formula  symmetry  functional  result  experiment
Na<sub>2</sub>Li<sub>2</sub>TiSe<sub>4</sub>  No. 121  r²SCAN+rVV10  computed E<sub>g</sub>^dir 2.68 eV  -
C<sub>8</sub>H<sub>20</sub>N<sub>10</sub>Ni  No. 14  hybrid DFT (HSE06)  computed E<sub>g</sub>^dir 4.65 eV; computed fundamental gap including spin–orbit effects 4.62 eV  -
yavapaiite-type BaGe(PO4)2  C2/m  hybrid DFT (HSE06)  computed E<sub>g</sub>^dir 6.65 eV; computed fundamental gap including spin–orbit effects 6.54 eV  -
NiAuF6  C2/c  hybrid DFT (HSE06)  computed E<sub>g</sub>^dir 2.20 eV; computed fundamental gap including spin–orbit effects 1.97 eV  -
Na<sub>2</sub>In<sub>2</sub>TeS<sub>3</sub>  No. 5  r²SCAN+rVV10  computed E<sub>g</sub>^dir 2.25 eV; computed fundamental gap including spin–orbit effects 2.21 eV  -
CuCrZrS<sub>4</sub>  No. 74  DFT (r2SCAN)  computed E<sub>g</sub>^dir 0.31 eV  -
Sr6YCr(BO3)6  R-3  hybrid DFT (HSE06)  computed E<sub>g</sub>^dir 5.40 eV  -
RbMgInO<sub>3</sub>  No. 63  hybrid DFT (HSE06)  computed E<sub>g</sub>^dir 3.58 eV; computed fundamental gap including spin–orbit effects 3.58 eV  -
Ca<sub>2</sub>MnI<sub>6</sub>  No. 148  hybrid DFT (HSE06)  computed E<sub>g</sub>^dir 4.24 eV; computed fundamental gap including spin–orbit effects 3.93 eV  -
Li<sub>3</sub>NiFe<sub>3</sub>O<sub>8</sub>  No. 166  hybrid DFT (HSE06)  computed E<sub>g</sub>^dir 2.35 eV  -
Lu<sub>2</sub>Si<sub>2</sub>O<sub>7</sub>  No. 14  GW (G0W0 from r²SCAN)  computed E<sub>g</sub>^dir 7.79 eV; quasiparticle renormalization factor Z at the VBM 0.80; QP weight at the CBM 0.86; computed fundamental gap including spin–orbit effects 7.60 eV; computed direct band gap with SOC 7.70 eV  Lu2Si2O7 (C2/m): optical gap = 7.15 eV (10 K, exciton peak in synchrotron VUV luminescence excitation)
Na<sub>2</sub>CeSbS<sub>4</sub>  No. 10  DFT (r2SCAN)  computed E<sub>g</sub>^dir 0.52 eV; computed fundamental gap including spin–orbit effects 0.44 eV  -